{"formula": "LaSn2Se4", "sg": "Cmcm, No. 63", "xc": "r²SCAN+rVV10", "volume [Å³/atom]": 27.4}
{"formula": "Y6PSe5", "sg": "C2/m, No. 12", "xc": "DFT (r2SCAN)", "volume [Å³/atom]": 23.9}
{"formula": "Rb2TlGaF6", "sg": "Fm-3m, No. 225", "xc": "DFT (r2SCAN)", "volume [Å³/atom]": 18.3}
{"formula": "Zr5Ru4Cu", "sg": "P4/mmm, No. 123", "xc": "DFT (r2SCAN)", "volume [Å³/atom]": 17.3}
{"formula": "AgIr5S8", "sg": "F-43m", "xc": "DFT (r2SCAN)", "volume [Å³/atom]": 17.8}
{"formula": "YMgPd4Sn2", "sg": "R-3m, No. 166", "xc": "DFT (r2SCAN)", "volume [Å³/atom]": 18.1}
{"formula": "Sc2MgAu4Sn", "sg": "R-3m, No. 166", "xc": "DFT (r2SCAN)", "volume [Å³/atom]": 19.0}
{"formula": "NaCoGaF6", "sg": "P-31c, No. 163", "xc": "r²SCAN+U", "volume [Å³/atom]": 12.5}
{"formula": "LiTlSnBr6", "sg": "P-31c, No. 163", "xc": "r²SCAN+rVV10", "volume [Å³/atom]": 32.3}
{"formula": "SrPoO3", "sg": "P21/c", "xc": "DFT (r2SCAN)", "volume [Å³/atom]": 17.4}
{"formula": "BaCa6O(PO4)4", "sg": "R-3m, No. 166", "experiment": "BaCa6O(PO4)4 (C2/m): volume 13.06 Å³/atom (294 K, diffraction)", "xc": "DFT (r2SCAN)", "volume [Å³/atom]": 13.0}
{"formula": "La2PdPtZn", "sg": "P21/m", "xc": "DFT (r2SCAN)", "volume [Å³/atom]": 23.8}
{"formula": "K4TcO4", "sg": "C2/m, No. 12", "xc": "DFT (r2SCAN)", "volume [Å³/atom]": 19.2}
{"formula": "Ca3Pt7Si4", "sg": "C2/m, No. 12", "xc": "DFT (r2SCAN)", "volume [Å³/atom]": 17.0}
{"formula": "Pt3Bi2S2", "sg": "C2/m, No. 12", "experiment": "Pt3Bi2S2 (I213): volume 21.25 Å³/atom (diffraction)", "xc": "DFT (r2SCAN)", "volume [Å³/atom]": 22.2}
{"formula": "Ba2PtIn7", "sg": "P-4m2", "xc": "DFT (r2SCAN)", "volume [Å³/atom]": 28.6}
{"formula": "Tl2F3", "sg": "C2/m", "xc": "DFT (r2SCAN)", "volume [Å³/atom]": 19.8}
{"formula": "YCo6Si4", "sg": "P-6m2, No. 187", "xc": "DFT (r2SCAN)", "volume [Å³/atom]": 12.1}
{"formula": "Ca3LaSe4", "sg": "I4/mmm, No. 139", "xc": "r²SCAN+rVV10", "volume [Å³/atom]": 26.4}
{"formula": "Sc3CrAl3Ge2", "sg": "P-62m", "xc": "DFT (r2SCAN)", "volume [Å³/atom]": 17.6}
{"formula": "K3LiHg2F9", "sg": "P-3m1, No. 164", "xc": "DFT (r2SCAN)", "volume [Å³/atom]": 15.6}
{"formula": "HfTaGa6", "sg": "P4/mmm, No. 123", "xc": "DFT (r2SCAN)", "volume [Å³/atom]": 16.1}
{"formula": "K2MgU2Te6", "sg": "C2/m, No. 12", "xc": "r²SCAN+rVV10", "volume [Å³/atom]": 37.2}
{"formula": "TiVInC", "sg": "P-3m1", "xc": "DFT (r2SCAN)", "volume [Å³/atom]": 14.1}